Computed values

compound	symmetry	case	measured	theory	remark	result
GeS$_{2}$	No. 122	-	-	PBEsol	-	minimum optical phonon frequency ω$_{min}$ at the Γ point (imaginary modes negative) 90.79 cm-1; isotropic average of the lattice thermal conductivity tensor at room temperature 4.557 W/(m·K); κ$_{L}$ perpendicular to c at room temperature 3.846 W/(m·K); κ$_{L}$ along the c axis at room temperature 5.980 W/(m·K); isotopically pure lattice thermal conductivity κ$_{pure}$ at room temperature, averaged over x, y and z 4.662 W/(m·K)
Ge3Si2	R-3m	+4.5% biaxial strain in the (0001) plane, other dimensions held	-	GFN1-xTB (tight binding)	without LO-TO splitting	highest phonon wavenumber at q = 0 (without LO–TO splitting) 317 cm-1
BaAuInGe$_{2}$	No. 107	-	-	r²SCAN	-	mass per unit volume 8.002 g cm⁻³; mean distance to the closest neighbouring atom 2.850 angstrom; length of lattice vector a 4.797 angstrom; c-axis length 10.72 angstrom; mean distance between the indium site and the 5 closest atoms 2.809 angstrom
Ca$_{3}$Zn$_{2}$P$_{4}$	No. 12	-	-	PBEsol	-	compression modulus 65 GPa
2H-SiC	-	under biaxial strain of +1.5% in the (11$\bar{2}$0) plane	-	r²SCAN+rVV10	-	strain energy E$_{s}$ 8.279 meV per atom; direction-averaged in-plane stress σ$_{ip}$ (positive for tension) 8.406 GPa
CsRb$_{3}$Ni$_{2}$O$_{4}$	No. 38	-	-	Hartree-Fock	-	magnetization M 0.40 Bohr magnetons per atom
Ta$_{2}$NbSi$_{6}$	No. 21	-	-	HSE06	-	DOS near E$_{F}$ (about ±0.2 eV) 0.265 states/eV per atom
Ta$_{3}$VMo$_{2}$	No. 123	-	-	MACE-MPA-0 (machine-learned potential)	-	formation energy from the elements -0.13 eV per atom
Cu5AuGa2	I4/mmm	-	-	PET-OMAD-S (machine-learned potential)	-	G$_{Hill}$ 33.82 GPa; Young's modulus (Voigt–Reuss–Hill average) 93.45 GPa; highest zone-center phonon frequency of the computed cell 233.3 cm-1; Poisson's ratio from the Hill-averaged bulk and shear moduli 0.382; longitudinal sound velocity v$_{l}$ (polycrystalline) 4.094 km s⁻¹; transverse elastic wave velocity in the polycrystal 1.791 km s⁻¹
AgHg$_{2}$InSe$_{2}$S$_{2}$	No. 8	-	-	HISS	-	calculated bandgap 0.75 eV
WV$_{2}$	No. 227	in the TaV$_{2}$ lattice	-	r²SCAN	-	DOS near E$_{F}$ (about ±0.2 eV) 0.519 states/eV per atom
Cr$_{3}$Co	No. 47	-	-	PBEsol+DMFT	-	calculated bandgap 0.00 eV
AgZn$_{3}$InS$_{5}$	No. 1	under 2 GPa	-	DSH	-	calculated E$_{g}$ (direct) 3.068 eV
BaCaY$_{4}$O$_{8}$	No. 216	-	-	LDA	-	atomic volume 16.1 Å³ per atom
BiNbO$_{4}$	No. 88	-	BiNbO4 (P-1): volume 13.55 Å³/atom (diffraction)	r²SCAN	-	atomic volume 13.4 Å³ per atom
InGa$_{2}$Al$_{2}$N$_{5}$	No. 160	-	-	SevenNet-l3i5 (machine-learned potential)	-	G$_{Hill}$ 81.51 GPa; Young's modulus (Voigt–Reuss–Hill average) 209.4 GPa; C$_{11}$ 300.6 GPa; C$_{12}$ 106.8 GPa; C$_{13}$ 75.45 GPa; C$_{33}$ 340.5 GPa
Co$_{2}$MnAl	No. 123	-	-	PBEsol	-	atomic volume 11.1 Å³ per atom
RaSrSTe	R3m	-	-	rVV10	-	CBM effective mass 0.41 m₀
Ba$_{5}$MgS$_{6}$	No. 12	-	-	r²SCAN+D3(BJ)-ATM	-	minimum optical phonon frequency ω$_{min}$ at the Γ point (imaginary modes negative) -44.51 cm-1; mean clamped-ion dielectric constant 4.611; orientationally averaged refractive index in the long-wavelength limit 2.147
Ag5Ge	C2/m	-	-	HISS	-	calculated bandgap 0.00 eV
HfPbGe$_{2}$O$_{8}$	No. 10	-	-	r²SCAN	without LO-TO splitting	highest phonon wavenumber at q = 0 (without LO–TO splitting) 808 cm-1
ZnHgSn$_{2}$As$_{4}$	No. 82	-	-	PBEsol	-	transverse elastic wave velocity in the polycrystal 2.091 km s⁻¹; Θ$_{D}$ (elastic) 233.0 K
BaSrSb2O4Cl2	Amm2	-	-	LDA	-	CBM effective mass 0.74 m₀
MgGeF$_{6}$	No. 225	-	-	GW (G0W0 from r²SCAN)	-	calculated bandgap 11.17 eV